Relaxed structures from a DFT study of S on O's site in MgAl2O4 (Fd-3m)

They can include metastable forms and reference structures, such as a clean host or a free molecule. Learned potentials proposed many of the starting structures, and made any amorphous part.

A periodic cell (Al52Mg26O103S, charge +4), relaxed in r2SCAN with forces of up to 0.18 eV/Å left:
182
Lattice="12.1271 4.0424 0 4.0424 0 12.1271 0 -12.1271 4.0424" pbc="T T T"
Mg 0.347 0.045 0.055
Mg 9.116 1.018 1.012
O 10.025 -2.162 1.928
O 1.887 -2.128 1.872
O 4.151 0.132 1.911
O 12.219 0.083 1.851
Al 2.039 -4.055 1.984
Al 8.103 -2.032 2.037
Al 6.108 -0.03 2.004
Al 12.147 1.877 2.016
O 3.919 -4.156 2.104
O 6.193 -1.914 2.122
O 8.01 -0.114 2.119
O 10.304 2.226 2.091
Mg 7.03 -5.054 3.025
Mg 3.004 -0.99 3.013
Mg 11.091 -0.993 3.014
O 6.152 -8.216 3.928
O 3.902 -5.937 3.929
O 2.111 -4.105 3.888
O 7.986 -1.899 3.931
O 6.185 -0.094 3.903
O 12.066 2.22 3.854
Al 8.031 -8.1 4.017
Al 2.021 -5.981 4.008
O 10.27 -4.177 3.975
Al 4.038 -4.011 4.013
Al 6.065 -2.01 4.032
Al 8.095 0.014 4.022
Al 10.109 2.048 4.04
O 8.171 -6.2 4.128
Al 10.003 -6.033 4.084
O 5.939 -3.918 4.137
Al 12.13 -3.892 4.057
O 4.142 -2.102 4.127
O 12.244 -2.063 4.132
O 10.021 0.162 4.118
O 8.224 1.943 4.115
O 4.145 -10.218 4.176
O 1.892 -7.958 4.197
O 10.137 -7.948 4.171
O 1.89 0.162 4.167
O 12.137 -6.053 4.266
Mg 5.013 -7.088 5.019
Mg 5.036 0.984 5.017
Mg 13.13 1.033 5.038
Mg 9.074 -3.027 5.061
S 12.704 -6.314 5.805
O 6.02 -10.216 5.94
O 8.18 -7.984 5.913
O 1.913 -6.043 5.934
O 4.143 -3.904 5.922
O 5.943 -2.116 5.939
O 8.194 0.135 5.92
O 10.001 1.951 5.922
Al 4.226 -10.136 6.034
O 9.93 -6.151 5.967
Al 6.044 -4.033 6.045
O 12.247 -3.825 5.956
Al 4.042 -2.017 6.037
Al 10.088 0.03 6.049
O 3.821 -8.287 6.119
Al 10.006 -8.037 6.087
O 12.139 -7.853 6.077
Al 2.015 -7.82 6.061
Al 8.02 -6.052 6.066
O 6.131 -5.975 6.147
O 10.204 -1.888 6.142
Al 12.09 -1.923 6.055
Al 14.147 4.015 6.141
O 7.948 -4.165 6.155
O 2.117 -1.905 6.171
O 3.915 -0.108 6.172
O 11.991 -0.066 6.151
Mg 7.088 -1.011 7.047
Mg 7.091 -9.083 7.075
Mg 3.06 -4.981 7.075
Mg 11.101 -5.015 7.108
O 3.82 -10.046 7.879
O 2.053 -8.285 7.881
O 10.263 -8.143 7.945
O 12.003 -1.909 7.944
O 10.194 -0.115 7.946
O 7.938 -5.985 7.96
O 6.145 -4.178 7.953
O 3.918 -1.928 7.979
Al 4.023 -8.103 8.059
O 5.897 -8.013 8.145
O 4.094 -6.222 8.147
Al 6.029 -6.078 8.059
Al 8.063 -4.055 8.078
Al 10.088 -2.025 8.07
Al 4.045 -0.054 8.059
Al 12.09 -0.006 8.076
Al 14.113 1.97 8.055
Al 12.125 -8.061 8.233
O 9.978 -3.939 8.197
O 8.186 -2.144 8.177
O 5.931 0.081 8.201
O 13.997 0.076 8.167
O 12.2 1.89 8.176
Al 2.014 -10.101 8.347
O 12.246 -6.161 8.308
Mg 9.076 -7.059 9.109
Mg 5.059 -3.05 9.083
Mg 13.086 -3.039 9.085
Mg 9.1 1.012 9.068
O 4.102 -8.027 9.939
O 13.947 1.799 9.916
O 5.906 -6.208 9.961
O 8.184 -3.956 9.987
O 10.001 -2.153 9.985
O 12.188 0.065 9.981
Al 8.079 -10.093 10.076
Al 6.038 -8.109 10.079
O 12.243 -7.986 10.069
O 14.043 -6.191 10.126
Al 4.011 -6.098 10.077
Al 10.096 -4.053 10.115
Al 8.113 -2.046 10.083
Al 14.095 -0.067 10.073
Al 6.16 -0.028 10.059
Al 12.079 1.98 10.071
O 6.15 -10.017 10.178
O 7.943 -8.195 10.197
Al 12.093 -6.062 10.213
O 10.21 -5.97 10.241
O 3.905 -4.172 10.189
O 12.027 -4.17 10.247
O 14.237 -1.955 10.209
O 6.195 -1.931 10.193
O 8.014 -0.121 10.199
O 4.144 0.106 10.156
O 10.204 2.124 10.21
Mg 14.908 2.897 10.957
Mg 7.049 -5.084 11.083
Mg 11.107 -1.051 11.131
Mg 3.053 -9.075 11.163
Mg 11.076 -9.101 11.155
O 7.959 -10.008 11.991
O 6.126 -8.226 11.993
O 3.924 -5.993 11.993
O 10.218 -4.165 12.029
O 8.01 -1.931 12.007
O 6.232 -0.148 11.978
O 14.263 -0.117 12.004
O 12.047 2.133 12
Al 6.08 -10.127 12.084
O 14.27 -8.222 12.08
Al 8.054 -8.091 12.124
O 12.003 -5.962 12.074
Al 4.028 -4.095 12.07
Al 6.149 -2.068 12.087
Al 14.146 -2.047 12.134
Al 8.1 -0.012 12.119
Al 10.128 2.001 12.095
O 4.146 -10.272 12.216
O 9.962 -7.978 12.248
O 8.158 -6.185 12.236
Al 10.071 -6.067 12.151
Al 12.121 -4.053 12.161
O 5.916 -3.926 12.195
O 4.125 -1.975 12.222
O 10.003 0.11 12.238
O 14.058 -3.968 12.29
O 12.253 -2.157 12.26
Mg 5.053 -7.089 13.135
Mg 9.114 -3.044 13.144
Mg 13.146 -7.061 13.172
O 5.941 -10.242 14.031
Al 4.078 -10.103 14.01
O 8.153 -7.989 14.043
Al 10.071 -8.093 14.14
O 9.963 -6.19 14.051
Al 8.064 -6.077 14.141
O 12.262 -3.959 14.081
O 6.148 -5.949 14.246
Al 14.151 -4.046 14.174
O 3.986 -8.264 14.337
O 12.029 -8.208 14.264
O 14.356 -5.989 14.352
Mg 7.048 -9.11 15.177

A periodic cell (Al52Mg26O103S, charge +1, atomic moments summing to 0.7 μB), relaxed in r2SCAN:
182
Lattice="12.1271 4.0424 0 4.0424 0 12.1271 0 -12.1271 4.0424" pbc="T T T"
Mg 9.085 1.006 1.004
O 1.9 -2.119 1.895
O 9.986 -2.115 1.895
O 4.206 0.112 1.916
O 12.221 0.124 1.883
Al 2.018 -4.022 2.005
Al 8.083 -2.02 2.016
Al 6.097 -0.021 2.011
Al 12.104 2 2.04
O 3.926 -4.138 2.118
O 6.177 -1.911 2.122
O 7.981 -0.113 2.128
O 10.186 2.118 2.141
Mg 7.066 -5.042 3.021
Mg 3.015 -0.979 3.014
Mg 11.093 -0.989 3.015
O 6.17 -8.197 3.93
O 3.917 -5.934 3.924
O 11.951 -5.911 3.864
O 2.122 -4.126 3.913
O 10.193 -4.121 3.911
O 7.967 -1.905 3.927
O 6.175 -0.102 3.924
O 12.005 2.126 3.945
Al 8.088 -8.083 4.023
Al 2.002 -6.017 4.008
Al 10.072 -6.022 4.012
Al 4.036 -4.021 4.028
Al 12.108 -4.01 4.017
Al 6.058 -2.013 4.036
Al 8.079 0.002 4.045
O 10.058 -7.966 4.141
O 1.9 -7.905 4.119
O 8.191 -6.18 4.131
O 5.947 -3.922 4.143
O 4.144 -2.11 4.143
O 12.221 -2.093 4.133
Al 10.09 2.021 4.053
O 4.153 -10.21 4.183
O 1.92 0.101 4.215
O 9.982 0.116 4.155
O 8.184 1.916 4.16
Mg 0.5 -11.604 4.541
Mg 5.041 -7.064 5.032
Mg 9.08 -3.02 5.049
Mg 5.064 0.99 5.072
Mg 13.13 1.011 5.056
S 1.855 -10.242 5.898
O 6.025 -10.209 5.949
O 8.198 -7.973 5.927
O 9.991 -6.171 5.937
O 1.902 -6.117 5.941
O 4.149 -3.919 5.941
O 12.213 -3.874 5.934
O 5.948 -2.124 5.949
Al 2.004 -7.95 6.035
Al 8.08 -6.058 6.05
Al 12.092 -1.984 6.042
O 8.175 0.118 5.956
O 9.977 1.916 5.959
Al 4.214 -10.108 6.104
Al 10.076 -8.089 6.085
Al 6.059 -4.039 6.05
Al 4.041 -2.016 6.059
Al 10.084 0.008 6.064
Al 14.137 4.018 6.104
O 3.918 -8.217 6.166
O 11.962 -8.239 6.198
O 6.165 -5.958 6.158
O 7.968 -4.156 6.16
O 2.124 -1.92 6.181
O 10.194 -1.899 6.164
O 3.923 -0.109 6.191
O 11.995 -0.097 6.166
Mg 11.134 -5.056 7.047
Mg 7.106 -9.071 7.087
Mg 3.036 -5.023 7.068
Mg 7.07 -1.015 7.074
O 3.94 -9.999 7.98
O 2.126 -8.224 7.951
O 10.202 -8.191 7.989
O 7.966 -5.964 7.959
O 6.168 -4.159 7.959
O 3.921 -1.915 7.986
O 12.006 -1.911 7.957
O 10.198 -0.113 7.969
Al 4.041 -8.069 8.084
Al 12.125 -8.095 8.095
Al 6.059 -6.061 8.071
Al 8.085 -4.05 8.071
Al 10.098 -2.027 8.07
Al 4.035 -0.012 8.097
Al 12.103 -0.003 8.072
Al 14.128 2 8.07
O 5.941 -7.975 8.184
O 4.138 -6.173 8.179
O 12.269 -6.175 8.194
O 9.998 -3.945 8.177
O 8.192 -2.141 8.183
O 5.941 0.105 8.197
O 14.015 0.099 8.178
O 12.211 1.908 8.177
Al 2.064 -10.119 8.251
Mg 9.08 -7.068 9.101
Mg 5.059 -3.04 9.08
Mg 13.122 -3.031 9.079
Mg 9.092 1.017 9.081
O 4.135 -7.971 9.985
O 12.227 -7.965 10.009
O 5.939 -6.169 9.984
O 8.192 -3.944 9.981
O 9.994 -2.143 9.979
O 12.211 0.101 9.979
O 13.992 1.876 9.957
Al 8.069 -10.1 10.11
Al 6.052 -8.08 10.105
O 14.039 -6.174 10.067
Al 4.032 -6.053 10.097
Al 12.107 -6.064 10.135
Al 10.1 -4.047 10.091
Al 8.093 -2.031 10.09
Al 6.093 -0.008 10.075
Al 14.121 -0.018 10.083
O 4.151 0.114 10.062
Al 12.101 2.012 10.079
O 6.157 -9.989 10.22
O 7.957 -8.188 10.216
O 10.21 -5.956 10.21
O 12.016 -4.159 10.205
O 3.915 -4.137 10.2
O 6.188 -1.927 10.189
O 14.247 -1.912 10.198
O 7.993 -0.111 10.205
O 10.201 2.138 10.211
Mg 15.074 2.96 11.03
Mg 11.092 -9.09 11.114
Mg 7.065 -5.051 11.105
Mg 11.101 -1.018 11.1
Mg 3.043 -9.072 11.151
O 7.96 -9.989 12.019
O 6.153 -8.189 12.015
O 14.251 -8.211 12.043
O 3.92 -5.941 11.999
O 11.998 -5.946 12.021
O 10.207 -4.151 12.004
O 7.991 -1.917 12.006
O 6.201 -0.153 11.963
O 14.249 -0.094 11.995
O 12.034 2.137 11.994
Al 6.057 -10.1 12.13
Al 8.068 -8.079 12.13
Al 10.09 -6.057 12.127
Al 4.026 -4.03 12.106
Al 12.114 -4.031 12.119
Al 6.087 -2.041 12.103
Al 14.135 -2.01 12.115
Al 8.095 -0.007 12.123
Al 10.136 2.024 12.108
O 4.142 -10.23 12.243
O 9.979 -7.969 12.239
O 8.182 -6.168 12.233
O 5.934 -3.919 12.215
O 14.024 -3.913 12.225
O 4.145 -2.058 12.226
O 12.226 -2.121 12.225
O 10.006 0.126 12.226
Mg 13.116 -7.068 13.126
Mg 5.047 -7.047 13.126
Mg 9.103 -3.033 13.133
O 5.946 -10.216 14.036
O 8.177 -7.969 14.044
O 9.984 -6.168 14.038
O 12.223 -3.921 14.027
Al 4.019 -10.068 14.118
Al 10.091 -8.075 14.145
Al 8.074 -6.052 14.143
Al 14.131 -4.021 14.13
O 3.917 -8.164 14.229
O 12.014 -8.198 14.25
O 6.164 -5.922 14.235
O 14.226 -5.929 14.22
Mg 7.05 -9.093 15.174

A periodic cell (Al52Mg26O103S, charge +3, atomic moments summing to 0.7 μB), relaxed in r2SCAN with forces of up to 0.16 eV/Å left:
182
Lattice="12.1271 4.0424 0 4.0424 0 12.1271 0 -12.1271 4.0424" pbc="T T T"
Mg 9.094 1.001 1.014
O 10.032 -2.154 1.943
O 1.897 -2.113 1.883
O 12.217 0.142 1.869
O 4.168 0.156 1.9
Al 2.021 -4.012 1.997
Al 8.105 -2.036 2.044
Al 6.113 -0.032 2.006
O 3.923 -4.133 2.11
O 6.191 -1.92 2.123
O 8 -0.131 2.129
Al 12.106 1.997 2.069
O 10.194 2.128 2.148
Mg 7.026 -5.039 3.026
Mg 3.013 -0.976 3.004
Mg 11.1 -0.95 3.021
O 6.161 -8.207 3.931
O 3.924 -5.912 3.922
O 2.124 -4.096 3.907
O 7.98 -1.915 3.94
O 6.177 -0.1 3.907
Al 8.043 -8.101 4.033
Al 2.029 -5.965 4.016
O 10.297 -4.21 3.991
Al 4.041 -4 4.019
Al 6.063 -2.01 4.04
Al 8.087 0.003 4.047
O 12.01 2.136 3.953
O 1.93 -7.853 4.137
O 8.149 -6.193 4.139
Al 9.944 -6.039 4.087
O 5.944 -3.913 4.148
Al 12.162 -3.889 4.074
O 4.147 -2.094 4.133
O 12.233 -2.049 4.144
Al 10.091 2.024 4.068
O 4.16 -10.198 4.165
O 10.17 -7.92 4.16
O 9.986 0.125 4.164
O 1.906 0.157 4.158
O 8.19 1.917 4.155
Mg 0.333 -12.003 4.367
O 0.36 -9.956 4.393
Mg 5.028 -7.062 5.019
Mg 5.035 0.997 5.016
Mg 9.096 -3.026 5.068
Mg 13.13 1.019 5.066
S 1.504 -10.182 5.536
O 6.056 -10.208 5.936
O 8.218 -7.974 5.912
O 9.984 -6.159 5.949
O 1.914 -6.069 5.95
O 4.148 -3.903 5.936
Al 4.271 -10.096 6.035
Al 2.011 -7.882 6.048
O 12.228 -3.819 5.965
O 5.946 -2.116 5.951
Al 4.043 -2.012 6.043
O 8.172 0.119 5.954
O 9.974 1.926 5.964
O 3.873 -8.249 6.13
Al 10.088 -8.089 6.118
Al 8.047 -6.063 6.088
Al 6.053 -4.032 6.053
Al 12.098 -1.935 6.073
Al 10.077 0.019 6.073
Al 14.134 4.021 6.101
O 11.971 -8.225 6.207
O 6.15 -5.969 6.159
O 7.967 -4.168 6.16
O 2.124 -1.901 6.179
O 10.203 -1.892 6.169
O 3.916 -0.1 6.167
O 11.991 -0.076 6.179
Mg 7.13 -9.07 7.085
Mg 3.051 -4.99 7.078
Mg 11.117 -5.022 7.069
Mg 7.075 -1.015 7.076
O 3.825 -10.036 7.862
O 2.091 -8.25 7.911
O 10.201 -8.179 8
O 7.953 -5.979 7.97
O 6.161 -4.168 7.959
O 3.924 -1.907 7.99
O 12.007 -1.902 7.97
O 10.197 -0.115 7.972
Al 4.025 -8.077 8.061
Al 12.117 -8.082 8.095
Al 6.04 -6.068 8.069
Al 8.078 -4.052 8.085
Al 10.095 -2.024 8.083
Al 4.041 -0.03 8.051
Al 12.095 0.002 8.086
Al 14.121 1.992 8.062
O 5.912 -8.004 8.154
O 4.114 -6.194 8.163
O 12.254 -6.151 8.203
O 9.992 -3.942 8.195
O 8.191 -2.144 8.189
O 5.923 0.099 8.21
O 14.008 0.095 8.179
O 12.209 1.91 8.177
Al 1.995 -10.095 8.301
Mg 9.078 -7.063 9.123
Mg 5.061 -3.047 9.085
Mg 13.107 -3.033 9.084
Mg 9.099 1.022 9.074
O 4.116 -8.006 9.948
O 13.969 1.841 9.934
O 12.24 -7.963 10.006
O 5.919 -6.192 9.972
O 8.192 -3.95 9.993
O 10.002 -2.148 9.995
O 12.202 0.09 9.991
Al 8.071 -10.102 10.095
Al 6.042 -8.096 10.089
O 14.035 -6.175 10.087
Al 4.023 -6.074 10.094
Al 10.105 -4.047 10.111
Al 8.105 -2.037 10.091
Al 6.126 -0.015 10.081
Al 14.108 -0.043 10.084
Al 12.098 2.004 10.071
O 6.141 -10.006 10.194
O 7.94 -8.193 10.211
Al 12.095 -6.069 10.163
O 10.219 -5.957 10.232
O 3.908 -4.153 10.203
O 12.035 -4.168 10.234
O 6.192 -1.923 10.191
O 14.246 -1.941 10.216
O 8.002 -0.107 10.202
O 4.165 0.156 10.172
O 10.214 2.14 10.206
Mg 14.999 2.929 10.959
Mg 3.044 -9.068 11.138
Mg 11.095 -9.086 11.114
Mg 7.05 -5.065 11.097
Mg 11.12 -1.045 11.127
O 7.955 -9.994 12.007
O 6.131 -8.206 12.006
O 3.927 -5.967 12.009
O 10.233 -4.157 12.028
O 8.001 -1.917 12.008
O 6.213 -0.148 11.966
O 14.256 -0.111 12.007
O 12.051 2.141 11.996
Al 6.082 -10.111 12.094
O 14.268 -8.201 12.062
Al 8.064 -8.076 12.123
Al 10.088 -6.06 12.142
O 12.019 -5.96 12.054
Al 4.025 -4.041 12.102
Al 6.117 -2.053 12.098
Al 14.157 -2.033 12.14
Al 8.1 -0.007 12.113
Al 10.146 2.01 12.087
O 4.143 -10.249 12.209
O 9.98 -7.969 12.238
O 8.174 -6.168 12.229
Al 12.136 -4.056 12.152
O 5.92 -3.911 12.201
O 4.133 -1.983 12.214
O 10.011 0.118 12.232
O 14.071 -3.962 12.294
O 12.261 -2.157 12.263
Mg 5.059 -7.062 13.147
Mg 9.11 -3.037 13.133
Mg 13.156 -7.052 13.17
O 5.954 -10.209 14.03
Al 4.091 -10.089 14
O 8.174 -7.963 14.035
O 9.978 -6.174 14.043
Al 10.087 -8.075 14.136
Al 8.069 -6.045 14.135
O 12.28 -3.964 14.085
O 6.155 -5.911 14.242
Al 14.172 -4.036 14.181
O 3.99 -8.256 14.339
O 12.035 -8.187 14.272
O 14.373 -5.986 14.375
Mg 7.068 -9.065 15.158

A periodic cell (Al24Mg12O47S, charge +4), relaxed in r2SCAN with forces of up to 0.26 eV/Å left:
84
Lattice="-8.0847 -4.0424 4.0424 -4.0424 4.0424 8.0847 -4.0424 8.0847 -4.0424" pbc="T T T"
Al -4.039 6.069 -1.998
Al -6.072 8.106 -1.971
O -5.928 6.172 -1.887
Al -7.902 4.092 -0.106
O -4.083 6.205 -0.1
O -5.916 8.003 -0.056
Al -2.024 2.088 -0.009
Al -5.962 6.113 -0.002
O -3.88 1.903 0.123
O -7.87 5.978 0.139
O -9.959 4.175 0.158
O -6.112 4.174 0.19
Mg -11.989 4.408 0.284
Mg -7.043 1.058 1.015
Mg -7.027 9.173 1.02
S -9.802 4.732 1.693
O -3.889 0.106 1.909
O -10.228 1.887 1.877
O -2.102 1.911 1.917
O -8.204 4.249 1.921
O -6.069 5.94 1.944
Al -3.978 2.01 2.035
Al -5.816 4.065 2.035
Al -7.83 6.232 1.996
O -8.193 -0.074 2.083
O -5.919 2.194 2.111
O -4.031 3.929 2.139
O -12.252 3.956 2.148
O -8.251 8.003 2.08
Mg -5.015 -1.011 3.034
Mg -4.959 7.093 3.073
Mg -9.24 2.889 3.193
O -8.267 6.188 3.817
O -10.021 7.939 3.818
O -8.191 -1.856 3.9
O -9.998 -0.07 3.897
O -5.926 3.978 3.901
Al -8.065 0.001 4.014
Al -6.066 2.051 3.977
O -4.145 2.164 3.96
Al -3.992 4.055 4.034
Al -8.101 8.135 4.019
O -6.145 0.106 4.142
O -7.957 1.904 4.127
Al -12.101 4.094 4.067
O -6.215 8.191 4.083
O -7.964 10.144 4.122
O -10.182 4.243 4.24
O -11.958 6.01 4.185
Al -10.089 6.129 4.305
Mg -7.081 5.085 5.015
Mg -11.088 9.134 5.02
Mg -11.057 1.029 5.071
O -7.94 0.112 5.925
O -6.225 1.967 5.862
O -8.009 8.214 5.885
Al -6.091 0.197 5.998
Al -8.106 2.062 6.037
O -12.004 4.224 5.993
Al -6.06 8.071 6.046
Al -10.085 4.079 6.145
O -3.853 4.187 6.103
O -10.208 6.034 6.089
Al -12.125 6.095 6.107
O -5.954 6.197 6.14
O -9.977 2.18 6.166
O -8.171 3.981 6.177
O -12.231 8.04 6.188
O -14.034 6.301 6.258
Mg -5.154 2.981 6.906
Mg -9.041 -1.017 7.029
Mg -9.001 7.112 7.142
O -8.149 2.16 7.944
O -9.973 3.954 8.003
O -12.254 6.284 8.02
Al -10.067 2.06 8.076
Al -8.052 4.06 8.086
Al -14.116 5.985 8.106
O -10.181 0.113 8.153
O -11.977 1.89 8.212
O -6.012 4.172 8.194
Al -10.046 0.068 9.948
O -10.164 1.92 9.981
Al -12.1 2.093 10.08

A periodic cell (Al24Mg12O47S, charge +4), relaxed in r2SCAN with forces of up to 0.21 eV/Å left:
84
Lattice="-8.0847 -4.0424 4.0424 -4.0424 4.0424 8.0847 -4.0424 8.0847 -4.0424" pbc="T T T"
Al -4.054 6.024 -1.994
Al -6.088 8.06 -1.992
O -5.963 6.159 -1.885
O -9.972 3.965 -0.089
O -4.128 6.143 -0.09
O -5.9 7.999 -0.095
Al -2.053 2.067 -0.021
Al -6.026 6.06 0.005
O -3.93 1.923 0.13
Al -8.09 4.104 0.081
O -6.176 4.174 0.164
O -7.959 6.002 0.194
Mg -11.766 4.44 0.362
Mg -7.03 1.036 1.04
Mg -7.019 9.1 1.032
O -3.932 0.098 1.917
O -10.241 1.912 1.922
O -2.138 1.881 1.907
O -6.038 5.98 1.938
Al -10.106 0.027 2.012
Al -4.043 2.011 2.049
Al -6.007 4.046 2.047
O -7.957 4.23 1.985
Al -7.82 6.089 2.044
O -8.2 -0.062 2.087
O -12.234 3.846 2.144
S -11.303 6.212 2.12
O -8.208 7.946 2.111
O -5.943 2.142 2.17
O -4.106 3.913 2.181
Mg -9.112 3.05 3.024
Mg -4.974 7.157 3.04
Mg -5.048 -1.009 3.072
O -11.829 6.032 3.7
O -8.202 -1.861 3.842
Al -8.091 0.009 3.923
O -8.204 6.206 3.864
O -9.969 7.99 3.888
O -9.982 -0.092 3.953
Al -6.073 2.045 4.02
O -4.147 2.136 4.002
Al -12.09 3.948 4.017
O -5.947 3.935 3.974
Al -8.044 8.152 4.041
Al -4.056 4.067 4.088
O -6.184 8.238 4.115
O -7.982 10.097 4.119
O -6.181 0.118 4.208
O -8.024 1.868 4.216
O -10.186 4.253 4.165
Al -9.956 6.132 4.273
Mg -7.041 5.123 5.027
Mg -11.112 1.006 5.078
Mg -11.129 9.129 5.051
O -6.293 1.935 5.943
O -12.016 4.294 5.882
O -7.992 8.195 5.914
O -7.856 -0.32 5.994
Al -8.129 2.27 6.035
O -10.262 6.043 6.019
Al -5.943 0.201 6.066
Al -10.122 4.094 6.095
O -3.919 4.191 6.078
Al -14.106 8.143 6.09
O -9.985 2.167 6.166
O -8.209 4.07 6.17
O -13.974 6.209 6.165
O -5.964 6.227 6.158
O -12.206 7.989 6.196
Al -12.117 6.123 6.308
Mg -5.161 2.999 6.965
Mg -9.404 -0.977 7.131
Mg -9.071 7.137 7.144
O -8.176 2.163 7.913
O -10.006 3.963 7.963
Al -10.106 2.07 8.111
Al -8.088 4.091 8.113
Al -14.128 6.092 8.126
O -12.236 6.218 8.095
O -12.02 1.93 8.199
O -6.075 4.177 8.2
O -10.244 0.178 8.267
O -10.2 1.962 9.999
Al -12.127 2.081 10.057

A periodic cell (Al24Mg12O47S, charge +3, atomic moments summing to 0.8 μB), relaxed in r2SCAN with forces of up to 0.21 eV/Å left:
84
Lattice="-8.0847 -4.0424 4.0424 -4.0424 4.0424 8.0847 -4.0424 8.0847 -4.0424" pbc="T T T"
Al -2.04 4.071 -2.025
Al -4.033 6.081 -1.992
Al -6.069 8.115 -1.981
O -5.954 6.202 -1.887
O -9.96 3.882 -0.145
O -4.119 6.204 -0.109
O -5.936 8.007 -0.092
Al -2.101 2.052 -0.008
Al -8.067 4.035 0.016
Al -5.993 6.1 0.002
O -3.953 1.899 0.117
O -6.157 4.194 0.135
O -7.946 5.981 0.149
Mg -11.744 4.416 0.354
Mg -7.055 1.01 1.023
Mg -7.072 9.122 1.005
S -10.285 6.145 1.297
O -3.927 0.126 1.917
O -10.217 1.917 1.895
O -2.155 1.929 1.924
O -7.959 4.226 1.934
O -6.077 6.01 1.918
Al -4.044 2.032 2.036
Al -6.024 4.094 2.004
O -12.231 3.957 2.145
Al -7.869 6.123 2.051
O -8.242 8.01 2.148
O -8.183 -0.098 2.163
O -5.967 2.146 2.17
O -4.152 3.932 2.152
Mg -4.957 -1.102 2.928
Mg -9.1 3.048 3.005
Mg -4.987 7.134 3.053
O -8.321 -1.895 3.906
O -10.066 -0.081 3.932
O -5.959 4.063 3.935
O -8.267 6.21 3.868
O -10.01 7.982 3.948
O -4.229 2.142 3.971
Al -6.105 2.279 4.008
Al -12.093 4.079 4.035
Al -4.022 4.083 4.049
Al -8.225 -0.02 4.06
O -7.917 1.845 4.098
O -10.169 4.223 4.144
Al -8.071 8.144 4.058
O -6.195 8.213 4.134
O -7.994 10.113 4.138
O -11.941 5.997 4.157
Al -10.084 6.097 4.266
O -6.19 -0.515 4.422
Mg -11.143 1.035 5.084
Mg -7.128 5.132 5.054
Mg -11.117 9.121 5.099
O -6.205 1.932 5.836
O -11.976 4.183 5.945
O -8.004 8.226 5.926
O -7.978 0.141 5.97
Al -8.14 2.041 6.048
Al -14.107 8.07 6.042
Al -10.1 4.046 6.1
O -3.932 4.172 6.051
O -10.186 5.967 6.052
Al -12.118 6.073 6.1
Al -6.075 0.212 6.222
O -9.991 2.142 6.17
O -8.175 3.929 6.164
O -14.01 6.163 6.157
O -5.992 6.223 6.151
O -12.209 7.985 6.191
Mg -5.172 2.997 6.968
Mg -9.092 -1.026 7.084
Mg -9.073 7.125 7.124
O -8.159 2.135 7.961
O -9.98 3.918 7.995
O -12.211 6.169 7.998
Al -10.096 2.021 8.094
Al -8.083 4.046 8.09
Al -14.104 6.052 8.073
O -10.223 0.098 8.203
O -12.006 1.922 8.209
O -6.104 4.166 8.205
O -10.218 1.898 9.994
Al -12.151 2.058 10.079

A periodic cell (Al24Mg12O47S, charge +4), relaxed in HSE06:
84
Lattice="-8.0847 -4.0424 4.0424 -4.0424 4.0424 8.0847 -4.0424 8.0847 -4.0424" pbc="T T T"
Al -3.996 5.889 -2.005
O -5.829 6.251 -1.941
O -4.054 6.253 -0.185
O -9.902 3.891 -0.108
O -5.856 8.014 -0.129
Al -8.039 4.073 0.02
Al -5.991 6.098 -0.023
O -3.917 1.873 0.137
Al -2.092 2.042 0.065
Mg -11.736 4.096 0.093
O -6.118 4.219 0.114
O -7.913 6.005 0.127
Mg -7.043 9.108 0.996
Mg -7.037 0.989 1.057
S -11.566 5.844 1.779
O -3.932 0.09 1.931
O -10.213 1.859 1.9
O -7.929 4.231 1.911
O -6.052 6.006 1.891
O -2.174 1.93 1.963
Al -6.002 4.066 2.01
Al -7.851 6.082 1.99
Al -2.097 0.045 2.068
Al -4.05 2.027 2.052
O -5.938 2.161 2.124
O -4.118 3.934 2.119
O -12.053 4.298 2.055
O -8.272 7.93 2.074
O -8.155 -0.184 2.192
Mg -9.13 3.118 2.968
Mg -5.074 -1.024 3.07
Mg -4.979 7.086 3.063
O -8.253 6.159 3.837
O -10.019 7.927 3.834
O -9.964 -0.139 3.945
O -5.919 3.981 3.931
Al -8.1 0.153 4.043
Al -6.089 2.087 3.978
O -4.17 2.147 3.966
Al -4.017 4.029 4.005
Al -8.076 8.065 3.992
O -8.007 1.988 4.095
O -6.193 8.162 4.143
O -7.984 10.104 4.146
O -6.212 0.116 4.167
Al -12.074 4.082 4.178
O -10.19 4.229 4.176
O -8.075 -2.006 4.292
O -11.957 5.99 4.266
Al -10.069 6.088 4.299
Mg -11.086 1.036 5.058
Mg -7.066 5.081 5.051
Mg -11.075 9.117 5.072
O -6.25 1.963 5.848
O -7.989 0.206 5.941
O -7.982 8.115 5.904
Al -6.083 0.202 6.022
Al -8.134 2.091 6.035
O -11.961 4.162 6.014
Al -10.079 4.044 6.14
O -10.166 5.959 6.077
Al -14.043 8.07 6.059
O -9.988 2.153 6.192
O -8.168 3.968 6.209
O -3.905 4.166 6.153
O -13.99 6.147 6.195
Al -12.089 6.073 6.153
O -12.165 7.983 6.201
O -5.861 6.128 6.255
Mg -5.27 2.982 6.945
Mg -9.093 -0.973 7.131
Mg -9.066 7.075 7.169
O -8.14 2.144 7.972
O -9.981 3.902 8.022
O -12.18 6.161 8.027
Al -10.059 2.007 8.104
Al -8.109 4.033 8.121
Al -14.038 6.013 8.086
O -10.222 0.101 8.246
O -11.992 1.871 8.191
O -6.013 4.184 8.26
O -10.203 1.893 10.015
Al -12.076 2.016 9.988
Al -14.114 3.992 10.113
